When KPd(SO₄)₂ in C2/m is calculated with r²SCAN, the volume is 14.2 A^3/atom.
Experimentally, C12H12N2O8U (P-1) has a volume of 10.22 Å³/atom (210 K, diffraction). When C₁₂H₁₂N₂O₈U in P-1 is calculated with r2SCAN+rVV10, the volume is 9.7 A^3/atom.
We ran r²SCAN on Fe2CoB2 in Immm and found that its volume is 8.7 A^3/atom.
When LaAgSi₂ in Cmcm is calculated with r²SCAN, the volume is 20.5 A^3/atom.